TaWS2Se2 in No. 187, antimony replacing selenium, sublattice concentration 1/8 by r2SCAN+D3(BJ) (remark: doubtful) → mean density of states in a window of roughly ±0.4 eV centred on EF 0.447 states/eV per atom
vacancy-ordered double perovskite Rb2SnBr6 in No. 225, (111) surface, 12.7 Å thin film by PET-MAD-S 1.6 (machine-learned potential) → specific surface energy 0.1 J m-2
orthorhombic PtSi in No. 62, (010) surface, 7.2 Å thin film by DFT (PBE) → electron work function 4.8 eV; vs measured: PtSi (Pnma): work function 5.4 eV (approximate mid-value of reported values)
ordered Sn0.5Si0.5O2 in No. 65, neutral silicon monovacancy, periodic cell with 24 atoms by DFT-LDA → calculated largest gap near EF 2.314 eV, calculated electronic gap between occupied and empty levels 0.000 eV
ordered LiTa0.5Nb0.5O3 in No. 148, (11-20) surface, 7.7 Å thin film by DFT (PBE) → valence band maximum below the vacuum level 7.0 eV
In2GaAlN4 in P3m1, (11-20) surface, 6.7 Å film by TPSS → valence band maximum below the vacuum level 5.4 eV
CoGa2O4 in No. 141 by r2SCAN meta-GGA → calculated largest gap near EF 1.460 eV, calculated electronic gap between occupied and empty levels 1.460 eV; vs measured: CoGa2O4 (spinel, Fd-3m): band gap 3.55 eV
ordered Zn0.8Cd0.2S0.6Se0.4 in No. 8 by Stillinger-Weber (force field) → volume 22 Å^3/atom
YTaMo2W2 in No. 44 by MACE-MPA-0 (machine-learned potential) → shear modulus (VRH average) 60.82 GPa, Hill Young's modulus EH 165.1 GPa, largest normal-mode wavenumber at the simulation cell's Brillouin-zone center 198.1 cm-1, mixing enthalpy with respect to F-43m YTaW4 and F-43m YTaMo4 3.530 meV atom⁻¹, ν_VRH 0.357, longitudinal sound velocity vl (polycrystalline) 4.696 km s⁻¹
CsGaS2-mC16, (001) surface, 11.0 Å thin film by DFT (PBE) → specific surface energy 0.4 J m-2
ZrV2O6H2, atomically thin sheet by HSE06 hybrid DFT → calculated largest gap near EF 4.308 eV, calculated electronic gap between occupied and empty levels 4.308 eV
TiHfCN in No. 123, neutral nitrogen antisite on the carbon site, -1% biaxial strain in the (001) plane of the ordered structure, 32-atom supercell, referenced to the pure elements by DFT (PBEsol) → energy of formation -1.8 eV
trirutile MgTa2O6, (001) surface, 9.2 Å thin film by DFT (PBEsol) → calculated band-gap energy 2.6 eV; vs measured: bulk MgTa2O6 (P42/mnm): band gap 4.28 eV (absorption edge in optical transmission)
α-GeS, atomically thin sheet, 4 monolayers by rev-vdW-DF2 → EA 3.8 eV; vs measured: GeS (Pnma): electron affinity 4.11 eV (photoemission ionisation energy minus band gap)
Pt2CuAl2 in No. 156, ruthenium replacing platinum (next to 5 Al, 3 Cu and 3 Pt), sublattice concentration 1/12 by DFT (PBEsol) → mean density of states in a window of roughly ±0.4 eV centred on EF 0.443 states/eV per atom
RhTe in No. 194, neutral nitrogen interstitial, periodic cell with 32 atoms by DFT (PBE) → mean density of states in a window of roughly ±0.4 eV centred on EF 0.617 states/eV per atom